First-principles data

Q: What does HSE give for Ag substituting for Ca in a sheet of CaMgSbI (1 in 8) (remark: doubtful)?
A: The electron work function is 6.36 eV.

Q: What does HSE give for the Sc$_5$RhAg$_4$ (101) surface (space group P4/mmm, no. 123) (6.5-Å-thick slab) (remark: doubtful: it includes the strain energy of another functional's geometry)?
A: The specific surface energy is 1.35 J/m^2.

Q: What does r²SCAN give for the Sc$_5$Co (100) surface (space group C2/m, no. 12) (10.1-Å-thick slab)?
A: The electron work function is 3.17 eV.

Task: estimate the HSE result for Al$_{\mathrm{Si}}$ (site 2 of 4) in Sn$_4$Si$_4$C$_5$Ge$_3$ (space group P1, no. 1) (1 out of 8) (remark: doubtful: it includes the strain energy of another functional's geometry).
Answer: substitution energy -0.25 eV

Task: estimate the HSE result for the AgSn (100) surface (space group I4/m, no. 87) (15.9-Å-thick slab).
Answer: density of states within about 0.2 eV of the Fermi energy 0.354 states/eV per atom

Q: What does GGA-PBEsol give for the MnPt$_3$ (0001) surface (space group P6$_3$/mmc, no. 194) (4.5-Å-thick slab)?
A: The total magnetic moment per atom is 1.14 μ_B/atom.

Q: What does r2SCAN+D3(BJ) give for neutral Ti$_{\mathrm{i}}$ in ScZrTi$_2$P$_2$ (space group I4mm, no. 107) (relative to the pure elements, supercell of 30 atoms)?
A: The defect formation enthalpy ΔH$_f$ is 5.64 eV.

Task: estimate the r²SCAN result for a neutral In-on-Sb antisite (next to 2 Ga and 2 In) in InGaAsSb (space group Cm) (36-atom cell).
Answer: calculated energy gap between occupied and unoccupied states 0.000 eV

Q: What does r2SCAN+D3(BJ)-ATM give for Cu2ZnGeS2Se2 (space group Fmm2)?
A: The calculated widest band gap in the vicinity of the Fermi level is 0.402 eV and the calculated energy gap between occupied and unoccupied states is 0.402 eV.
Experiment gives Cu2ZnGeS2Se2 (alloy, I-4) a band gap of 1.69 eV (film, external quantum efficiency edge).

Q: What does HISS+SOC give for AlHfNbO6 (space group P42nm)?
A: The average electron effective mass is 1.20 mₑ.

Q: What does GGA-PBEsol give for the Sc$_4$Zn$_3$Si (10$\bar{1}$0) surface (space group R$\bar{3}$m, no. 166) (4.0-Å-thick slab)?
A: The electron work function is 3.52 eV.

Q: What does GGA-PBEsol give for the PtPd$_3$P (110) surface (space group C2/m, no. 12) (10.6-Å-thick slab)?
A: The calculated energy gap is 0.00 eV.

Q: What does r²SCAN give for the (101) surface of TaSn2 (space group I4/mcm) (6.5 Å film) (remark: doubtful: the cells may differ in a second way, such as a distortion that only some of them made, so their differences needn't come from the stated change)?
A: The density of states within about 0.2 eV of the Fermi energy is 0.633 states/eV per atom.

Q: What does HISS give for a nanosheet of CuS$_2$C$_2$O$_6$F$_6$ (space group P$\bar{1}$, no. 2) (1L)?
A: The total magnetic moment per atom is 0.06 μ_B/atom.

Task: estimate the r²SCAN result for Pt$_{\mathrm{Au}}$ in AuCu I (1 out of 16).
Answer: cell length a 2.853 angstrom, c-axis length 3.551 angstrom, average distance from the dopant site to its 12 nearest neighbors 2.718 angstrom and per-atom volume change ΔV/V$_0$ -0.469 %

Task: estimate the PET-MAD-S 1.6 (machine-learned potential) result for Y$_4$AuAl$_3$ (space group P4/mmm, no. 123).
Answer: C$_{44}$ 50.83 GPa, Hill-averaged Poisson ratio 0.276, speed of sound (longitudinal, polycrystalline) 4.448 km s⁻¹, v$_t$ (polycrystal) 2.474 km s⁻¹ and Debye temperature Θ$_D$ from the average sound velocity 287.1 K

Task: estimate the PET-OMat-S (machine-learned potential) result for Cd4SnS3Te2 (space group R3m) (remark: without LO-TO splitting).
Answer: highest Γ-point phonon frequency 225 1/cm

Task: estimate the HSE result for a neutral Mn-on-Ni antisite in Na2MnNiO4 (space group P2/m) (32-atom cell) (remark: doubtful: the run may have ended in a false, metastable or unconverged electronic or spin state).
Answer: calculated widest band gap in the vicinity of the Fermi level 0.969 eV, calculated energy gap between occupied and unoccupied states 0.000 eV, net spin magnetic moment per cell 21 μ_B and largest single-site spin moment (m$_{max}$) 3.701 μ_B

Task: estimate the r²SCAN result for Os$_{\mathrm{Fe}}$ in ordered K$_{1.5}$Na$_{0.5}$FeO$_4$ (space group P$\bar{3}$m1, no. 164) (1 out of 4).
Answer: net spin magnetic moment per cell 7.999 μ_B and largest single-site spin moment (m$_{max}$) 1.390 μ_B

Q: What does LDA give for Pt substituting for Ir in MgIrP (space group P21/c) (1 in 8) (remark: doubtful: it includes the strain energy of another functional's geometry)?
A: The substitution energy is 0.01 eV.

Q: What does r²SCAN give for Zn$_{\mathrm{Ga}}$ in YGaAl$_2$N$_4$ (space group Pm, no. 6) (1 out of 4)?
A: The substitution energy is 2.33 eV.

Q: What does LDA give for a (100) film of RuIn3 (about 7 Å thick, with Cd for the outermost In)?
A: The electron work function is 3.84 eV.

Task: estimate the HSE12s result for ZnGa$_4$Al$_5$ (space group P$\bar{1}$, no. 2).
Answer: density of states within about 0.4 eV of the Fermi energy 0.322 states/eV per atom

Q: What does LDA give for the ordered Zr$_{0.8}$Ti$_{0.2}$C (110) surface (space group I4/mmm, no. 139) (9.2-Å-thick slab)?
A: The density of states within about 0.2 eV of the Fermi energy is 0.168 states/eV per atom.